DFT (PBEsol) gives SnCu3 (space group No. 187) an atomic volume of 15.1 Å³/atom. As measured, SnCu3 (Cmcm) has a volume of 14.29 Å³/atom (293 K, diffraction).

DFT (PBE) predicts that NiCo3Si8 (space group No. 12) (+2% strain along the [100] axis, no transverse cell relaxation) has a calculated band gap E_g of 0.00 eV.

SCAN predicts that TiIrO4 (space group I-4m2) (-1% uniaxial strain along [110]) has a DOS near E_F (about ±0.2 eV) of 0.556 states/eV per atom.

r2SCAN+D4 predicts that a nanosheet of ordered AlSe0.5S0.5 (biaxially strained in plane by +3%) has a CBM depth below vacuum of 3.91 eV.